Computed values

BEEF-vdW run on hcp Y (P63/mmc) finished: lattice parameter along the a axis = 3.655 Å, c lattice constant = 5.672 Å; vs measured: a = 3.663 Å (hcp, 293 K)
BEEF-vdW run on tungsten tetrachloride oxide (WOCl4) (I4) finished: theoretical Eg (direct) = 2.04 eV
AM05 run on AlB2-type vanadium diboride (P6/mmm) finished: E_form = -0.8 eV/atom; vs measured: formation enthalpy -203.7 kJ/mol, or -0.7037 eV/atom (298 K, phase equilibria)
r²SCAN0 run on dipotassium trimolybdate (K2Mo3O10) (C2/c) finished: lattice parameter along the a axis = 13.958 Å, unit-cell edge length b = 7.925 Å, c lattice constant = 8.850 Å, ∠(a, c) = 98.95 °